* ZnRh4Mg2Si (space group #123): MACE-MPA-0 (machine-learned potential) atomic volume 14 Å3/atom
* CuPt (space group #221): EAM (force field) atomic volume 12 Å3/atom
* Hf3CB2 (space group #139): rSCAN atomic volume 13 Å3/atom
* CuAgBa2 (space group #160), under biaxial strain of -3% in the (11-20) plane: HISS atomic volume 39 Å3/atom
* ZrSe2 (space group #166): r2SCAN+D3(BJ) atomic volume 26 Å3/atom
* InLuLaF7 (space group #38): PBEsol atomic volume 18 Å3/atom
* CuAu-ordered CuInS2: PBEsol atomic volume 21 Å3/atom [experiment: CuInS2 (I-42d): volume = 21.20 Å³/atom (diffraction)]
* Al2Se2Te (space group I41md), -4.5% uniaxial strain along [100]: r2SCAN atomic volume 28 Å3/atom
* Cd2ZnSeSTe (space group C2): PBEsol atomic volume 27 Å3/atom
* Ga2In2NSb3 (space group #25): PET-OMat-S (machine-learned potential) atomic volume 27 Å3/atom
* ordered Mg0.5Zn0.5Se (space group #115), at a pressure of 2 GPa: PBEsol atomic volume 23 Å3/atom
* AlB4P5 (space group #160): GFN1-xTB (tight binding) atomic volume 14 Å3/atom
* Ta4CN (space group #119): MS0 atomic volume 13 Å3/atom
* WC-type ZrSe (space group #187): r2SCAN atomic volume 20 Å3/atom
* NbZr (space group #227): HSE06 atomic volume 20 Å3/atom
* RhLuF6 (space group #148): SevenNet-0 (machine-learned potential) atomic volume 15 Å3/atom
* Ag3NaK2Sb2 (space group #166): LDA atomic volume 27 Å3/atom
* cubic perovskite CaRbH3: HSE06 atomic volume 19 Å3/atom [experiment: volume = 18.80 Å³/atom (diffraction)]
* ordered Ba0.25Ca0.75Si2 (space group #155): HSE06 atomic volume 22 Å3/atom
* Mo2Hf2CN2 (space group #44): PET-OMat-S (machine-learned potential) atomic volume 12 Å3/atom
* BiAgF4 (space group #141), under biaxial strain of +0.8% in the (001) plane: PBEsol atomic volume 15 Å3/atom
* GaCuBaGe2 (space group #119): optPBE-vdW atomic volume 22 Å3/atom
* Ga3NAs2 (space group #156): revTPSS atomic volume 19 Å3/atom
* BaSiN2 (space group #122): MS0 atomic volume 14 Å3/atom [experiment: BaSiN2 (Cmce): volume = 15.09 Å³/atom (150 K, diffraction)]